First-principles data

Compound & Symmetry & System & Method & Remark & Result & observed \\
\hline
lithium metaborate & I$\bar{4}$2d & - & PBE0@PBE & - & calculated widest gap near the Fermi level 9.959 eV; calculated gap between filled and empty levels 9.959 eV & LiBO2 (P21/c): optical gap = 7.56 eV (vacuum-UV transmission cutoff) \\
CdCl2 & P-4m2 & sheet, 1 layer & HSE06@PBE & - & calculated band gap 5.01 eV & bulk CdCl2 (R-3m): band gap = 6.4 eV (single crystal, near-normal-incidence reflectance) \\
1T-SnSSe & - & freestanding sheet, 5 ML & PBE+D3(BJ) & doubtful & electron affinity 6.12 eV & - \\
LaPt$_5$ & P6/mmm & - & SCAN & doubtful: it includes the strain energy of another functional's geometry & formation energy -0.90 eV/atom & - \\
Al$_2$InGaTe$_3$Se & Immm & - & r²SCAN & - & lattice constant a 5.844 Å; lattice constant b 5.906 Å; lattice constant c 11.70 Å; density 5.757 g/cm³; mean distance to the nearest neighbour 2.842 Å; shortest distance between two atoms 2.756 Å & - \\
Si5C2Ge3 & Cm & neutral C vacancy (site 1 of 2), 30-atom cell, from the pure elements & r²SCAN & - & formation energy 1.28 eV & - \\
alpha-platinic oxide & P$\bar{3}$m1 & freestanding sheet, 4 ML & HSE03 & - & electron affinity 5.32 eV & - \\
HfSeTe & - & freestanding sheet & WC & - & density of states within about 0.4 eV of the Fermi level 0.210 states/eV per atom & - \\
Ta$_2$W$_2$Mo(0 1 0) slab & Fmm2 & thickness t = 6.8 Å & GGA-PBE & - & work function 4.85 eV & - \\
4H-stannic sulfide & - & - & MACE-MPA-0+D3(BJ) (machine-learned potential) & - & volume 22.2 Å³/atom & - \\
InGaAlP3 & P3m1 & (11-20) surface, 4.0 Å film & GGA-PBEsol & - & surface energy 0.65 J/m2 & - \\
In$_2$Ga$_2$AlP$_5$(0 1 0) slab & Imm2 & thickness t = 4.0 Å & DFT-LDA & - & electron affinity 4.03 eV & - \\